ThPt₂Si₂ (#129), -2% biaxial strain in the (001) plane | DFT (r2SCAN) (remark: doubtful) | energy difference ΔE with respect to the unstrained lattice: 10.72 meV per atom
TiZrO₄ (#65) | DFT (PBEsol) (remark: without LO-TO splitting) | top zone-centre optical mode: 784 cm^-1 [experimental value: TiZrO4 (zirconium titanate, Zr/Ti disordered, Pbcn): highest zone-centre phonon 790 cm⁻¹ (powder, Raman spectroscopy)]
ScInSi2O7 (C2), +2% biaxial strain in the (010) plane, other dimensions held | r2SCAN+rVV10 | harmonic mean of the directional hole effective masses: 2.383 m₀
PtPdSi₂ (#11), -3% biaxial strain in the (001) plane | DFT (PBEsol) | atomic volume: 14.3 A^3/atom
Sr2ZrTiO6 (Pmm2) | AM05 | atomic volume: 13.2 A^3/atom
La₂TiN₂S₂ (#187) | DFT (r2SCAN) | atomic volume: 19.1 A^3/atom
BaLaTi₂O₆ (#225), +2.25% shear strain between [001] and [110] | PET-OMat-S (machine-learned potential) | energy difference ΔE with respect to the unstrained lattice: 1.857 meV per atom | shear stress τ: 2.054 GPa
CdAl (Fd-3m) | DFT (PBEsol) | atomic volume: 19.8 A^3/atom
Sn3S2Se4 (R3) | PET-MAD-S 1.6+D3(BJ) (machine-learned potential) | atomic volume: 25.0 A^3/atom
YScSi₂O₇ (#15), C2 order with 33% unlike pairs | DFT (PBE) | CBM effective mass: 2.70 m₀
Sb₂TiAlO₆ (#87), at 12 GPa | MS2 | calculated electronic band gap: 0.00 eV
WMoN₂ (#156) | DFT (PBE) | DOS at EF: 0.334 states/eV per atom